Computed values

Within r2SCAN, orthorhombic Ni3SeS2 (Imm2, orthorhombic) is found to have a volume of 17 Å3/atom.

Within r2SCAN's bands fitted to HSE06's (with spin-orbit coupling), orthorhombic Sn2As3P (Imm2, orthorhombic) (temperature: 900, bands: hse06, carriers: holes, doping: 19) is found to have an E_CBM − E_VBM of the bands used (HSE06+SOC) of 1.29 eV.

Experimentally, ScAlO3 (Pnma) has a volume of 9.30 Å³/atom (293 K, diffraction). Within r2SCAN, rhombohedral ScAlO3 (R3c, rhombohedral) is found to have a volume of 10 Å3/atom.

orthorhombic AgIn2 (Cmce, orthorhombic) (spin polarisation off) was studied in r2SCAN, where its ρ_calc equals 8.04 g/cm³, its atomisation energy per atom equals 2.61 eV atom⁻¹ and its DOS at the Fermi level equals 0.341 per eV per atom.

NiMnF6 (R-3) was studied in r2SCAN+U, where its bulk elastic modulus equals 40 GPa.

Within HSE06, hexagonal Sc2Ga2O5 (P63/mmc, hexagonal) is found to have a theoretical E_gap of 2.3 eV.

Within r2SCAN, the (023) surface of orthorhombic Hf3NiO (Cmcm, orthorhombic) (spin polarisation off) is found to have a work function φ of 4.0 eV.

Within r2SCAN, Te8S (C2) is found to have a ρ_calc of 5.44 g/cm³, an E_hull (compound itself excluded from the hull) of 21 meV/atom and an atomisation energy per atom of 2.32 eV atom⁻¹.

cubic Mn4Fe (P213, cubic) was studied in r2SCAN, where its net magnetization equals 0.0 μB per atom.

Within r2SCAN+rVV10, for the best-conducting or the mean polarisation, Zr3Al3C5 (P63/mmc) is found to have a photon energy for an interband contribution of 1 to the imaginary permittivity (light polarized along the best-conducting direction or polarization-averaged) of 1.21 eV and an energy of the first plasmon for the polarisation of highest conductivity or averaged over polarisations of 1.08 eV.

Experimentally, Nb4N5 (I4/m) has a volume of 11.28 Å³/atom (diffraction). tetragonal Nb4N5 (I4/m, tetragonal) was studied in r2SCAN, where its volume equals 11 Å3/atom.

Within HSE06, monoclinic LaCu2O4 (C2/c, monoclinic) (remark: without scattering by spins, k-mesh untested) is found to have a phonon thermal conductivity along a at 300 K from the BTE with HSE06 force constants of 10.69 W/m·K, a lattice thermal conductivity along the b axis at 300 K from the Boltzmann transport equation with HSE06 of 13.42 W/m·K, a HSE06 lattice thermal conductivity κ_lat in the c direction at 300 K from the phonon Boltzmann equation of 10.64 W/m·K, a HSE06-BTE average κ_lat at 300 K with no isotope scattering of 11.47 W/m·K and a largest eigenvalue of the κl tensor at 300 K (HSE06 + BTE) of 13.42 W/m·K.